DFT results

BaLa₂Co (R3m) by DFT-r2SCAN => cell volume per atom 37.3 Å³ per atom
ordered Hg₀.₇₅Zn₀.₂₅Se (R3m) by vdW-DF3-opt1 => cell volume per atom 27.6 Å³ per atom
alpha-copper indium selenide by PBEsol+U => cell volume per atom 24.3 Å³ per atom [experiment: volume 24.29 Å³/atom (diffraction)]
CsCuCl₂ (R3̄m) by DFT-r2SCAN (remark: doubtful: two programs disagree under PBEsol) => cell volume per atom 46.5 Å³ per atom
1T-silicon ditelluride by DFT-r2SCAN => cell volume per atom 29.5 Å³ per atom
TaCu2 (I4/mmm) by PET-OMat-S (machine-learned potential) => cell volume per atom 14.0 Å³ per atom
MgScNO (P4/mmm), at 6 GPa by PET-OMat-S+D3(BJ) (machine-learned potential) => cell volume per atom 10.2 Å³ per atom
CsAgCdO₂ (C2/m) by DFT-PBEsol => cell volume per atom 20.1 Å³ per atom
ordered Ba₀.₅Sr₀.₅CaOS (P3m1) by DFT (LDA) => cell volume per atom 23.3 Å³ per atom
Rb₃K₂AgBi₂ (R3̄m) by DFT-HSE06 => cell volume per atom 42.1 Å³ per atom
AlNbMo4 (P-3m1) by DFT-r2SCAN => cell volume per atom 15.9 Å³ per atom
Mg4Pd2GaAl (P-6m2) by optB86b-vdW => cell volume per atom 18.0 Å³ per atom